Computed values

Calculations on GaSi5 in Cmce with r²SCAN yield a volume of 20.2 A^3/atom.
Calculations on CuFeO3 in R-3 with derived from the RPA on the spins' coupling (on r²SCAN+U's orbitals) yield an absolute total-energy difference between ferromagnetic order and the most favorable alternative spin ordering in the random-phase approximation of 263 meV per magnetic atom.
With r²SCANh, we obtain for LiCaCuS2 in P3m1 a volume of 17.6 A^3/atom.
With r²SCAN+rVV10, we obtain for ZnFeAl2Te6 in P2 a volume of 28.9 A^3/atom.
Calculations on LaMoGa in Pmma with r²SCAN yield a volume of 24.0 A^3/atom.
With r²SCAN, we obtain for Ga2O6SiZn in P2/m a net magnetization of 0.00 Bohr magnetons per atom.
Calculations on BC2FMg4N6 in P21/m with HSE yield a calculated minimum direct band gap of 3.89 eV.
With r²SCAN+rVV10, we obtain for Y3SnB in Pm-3m a formation enthalpy of -0.61 eV/atom.
With r²SCAN+rVV10, we obtain for Cu3In2Sb4 in P3 a volume of 25.5 A^3/atom.
With rev-vdW-DF2, we obtain for Bi4PoSeTe4 in C2/m a calculated energy band gap of 0.00 eV.
With r²SCAN+rVV10, we obtain for the (001) face of GeS3Sn in C2/m an IP of 6.21 eV.
Calculations on CO2Ti2 MXene with r²SCAN+rVV10 yield a volume of 10.8 A^3/atom.
Calculations on O4RaRu in I41/amd with r²SCAN yield a formation enthalpy of -1.74 eV/atom.
With HSE06, on LAK's cells, we obtain for K5P3Si in P21/c a HSE06 band gap volume deformation potential of -4.95 eV and a pressure coefficient of the HSE06 band gap of 223.4 meV per GPa.
With r²SCAN, we obtain for B6V5 in Cmmm a net magnetization of 0.00 Bohr magnetons per atom.
With HSE, we obtain for B6Be13C2Si3 in P1 a calculated energy band gap of 0.54 eV.
Calculations on CdCo2InPd2Sc2 in P4mm with r²SCAN yield a shear elastic modulus of 50 GPa and an E of 130 GPa.
With r²SCAN, we obtain for GeIrO3 in P21/c a formation enthalpy of -1.29 eV/atom.
With r²SCAN, we obtain for phosphorus pentoxide (P2O5) in C2/c a formation enthalpy of -2.08 eV/atom. Experiment gives P4O10 (H (hexagonal), R3c) a formation enthalpy of -3009.9 kJ/mol.
With r²SCAN, we obtain for AlO5ScSi in Pmma a formation enthalpy of -3.22 eV/atom.
Calculations on the (210) surface of P3N5 in Pna21 with r²SCAN yield an E_surf of 1.29 J/m².
Calculations on Cu4Ni3Pd5 in P4/mmm with r²SCAN yield a calculated energy band gap of 0.00 eV.
With r²SCAN, we obtain for Mn11Pd21 in P4/mmm a largest local moment of 4.26 Bohr magnetons, a saturation magnetization of 0.52 T, an unsigned degree of spin polarisation at EF of 16 % and an E(lowest non-FM order) − E(FM) of -91 meV per magnetic atom. As measured, Mn11Pd21 (P4/mmm) has an ordered moment of 4 μB (for Mn, neutron diffraction).
Calculations on HoOCl in R-3m (orbitals: Cl Ho O) with r²SCAN+rVV10 yield a monolayer CBM Cl(s) fraction of 0.00 %, a relative Cl-p weight at the conduction band edge of the isolated layer of 4 %, a monolayer CBM Ho(s) fraction of 0.00 %, a proportion of holmium d states at the conduction-band edge of an isolated monolayer of 83 %, a monolayer CBM O(s) fraction of 0.00 % and a relative O-p weight at the conduction band edge of the isolated layer of 11 %.
With r²SCAN, we obtain for Ti4FeC5 in I4/m a net magnetization of 0.00 Bohr magnetons per atom.
Calculations on Sr3MnAsF5 in R-3m with r²SCAN+U yield a theoretical density of 4.39 g/cc and an energy above the convex hull of competing phases of 65 meV per atom.
With r²SCAN, we obtain for the (310) surface of SiO2 in I-42d an E_surf of 0.99 J/m². Experimentally, SiO2 (phase not stated) has a mean surface energy of 0.287 J/m² (surface free energy in vacuo).
Calculations on Be3O12Sc2Th3 in Ia-3d with r²SCAN yield a net magnetization of 0.00 Bohr magnetons per atom.
With r²SCAN, we obtain for ordered Ta1.5Nb1.5Ir11 in R3 a formation enthalpy of -0.57 eV/atom.
Calculations on NbSZr in P4/nmm with a learned potential, on a structure that the potential relaxed and DFT didn't yield a V_MLIP (MLIP-relaxed geometry, not DFT-relaxed) of 17.94 A^3/atom, an energy of formation ΔEf from a machine-learned interatomic potential at the geometry optimized with that potential rather than DFT of -1.151 eV/atom and an energy relative to competing phases from a machine-learning potential, on a geometry optimized with the potential but not with DFT of 102 meV per atom.
With r²SCAN+rVV10, we obtain for rock-salt scandium phosphide in Fm-3m a formation enthalpy of -1.71 eV/atom. In experiments on it, the formation enthalpy is -343 kJ/mol, or -1.78 eV/atom (298 K, Knudsen effusion at 1767-2209 K).
Calculations on the (111) face of BeCN2 in Cc with r²SCAN (remark: may be polar) yield an E_surf of 1.51 J/m².